LaNi2Al3 (Cmcm): theory against experiment

Volume: calculated: r2SCAN meta-GGA 16.84 Å³/atom; DFT (PBE) 17.16 Å³/atom | expt.: 17.06 Å³/atom (diffraction)